Simulation summary

We ran AM05 on RuSi in P213 (on the lattice of NiSi) and found that its calculated smallest direct gap is 0.287 eV. In the lab, unstrained RuSi (P213) shows a band gap of 0.31 eV (activated resistivity). When Cd2GeO6Sn in R3, No. 146 (at a pressure of 4 GPa) is calculated with B3LYP, the calculated smallest direct gap is 2.810 eV. When NaSSbSe in R3m, No. 160 is calculated with GW (G0W0 from PBE), the calculated smallest direct gap is 1.663 eV. When MgTe (magnesium telluride) in F-43m, No. 216 is calculated with PBEsol, the calculated smallest direct gap is 2.345 eV. Experiment gives it a band gap of 3.5 eV (quoted in the Experimental column of Table 1). When ordered GaP0.5Sb0.5 in P-4m2, No. 115 is calculated with PBE+D4, the calculated smallest direct gap is 0.153 eV. We ran PBE+D3(BJ) on Ge2O8SiSn in C2, No. 5 ((100)-plane biaxial strain: +1.5%) and found that its calculated smallest direct gap is 3.009 eV. When Ga3AlN4 in P3m1 (at 20 GPa) is calculated with HSE06@PBE, the calculated smallest direct gap is 4.376 eV. Experimentally, Ga3AlN4 (alloy, P63mc) has a band gap of 3.95 eV (film, 106 nm, 300 K, spectroscopic ellipsometry). When WMoS3Se in Cm (-2% biaxial strain in the (100) plane) is calculated with LDA, the calculated smallest direct gap is 1.255 eV. We ran WC on Ga5AlN6 in P31m (+3% biaxial strain in the (0001) plane) and found that its calculated smallest direct gap is 1.868 eV. When wurtzite CdTe in P63mc is calculated with PBE, the calculated smallest direct gap is 0.611 eV. In experiments on CdTe (wurtzite, P63mc), the band gap is 1.53 eV (nanostructure, micro-photoluminescence). When Ag2NbO6Ta in R3, No. 146 (+3.6% equibiaxial strain in (0001), other strain components zero) is calculated with HSE06@PBE, the calculated smallest direct gap is 3.815 eV. When tetragonal lead titanate in P4mm, No. 99 ((110)-plane biaxial strain: +2%) is calculated with mBJ, the calculated smallest direct gap is 3.634 eV. We ran PBE0@PBE on orthorhombic magnesium germanium nitride and found that its calculated smallest direct gap is 4.768 eV. Experimentally, MgGeN2 (Pna21) has a band gap of 4.28 eV (film, optical transmittance). When fluorite calcium fluoride (+3% axial strain along [001] at fixed cross-section) is calculated with PBEsol, the calculated smallest direct gap is 7.205 eV. In experiments on unstrained CaF2 (Fm-3m), the smallest direct gap is 12.1 eV (far-UV reflectance). We ran HSE06@PBE on AlSbO4 (aluminum antimonate) in P3_121, No. 152 (at a pressure of 1.5 GPa) and found that its calculated smallest direct gap is 4.465 eV. We ran HSE03 on CuI in P3m1 and found that its calculated smallest direct gap is 2.710 eV. Experiment gives CuI (sphalerite, F-43m) a band gap of 3.06 eV (298 K).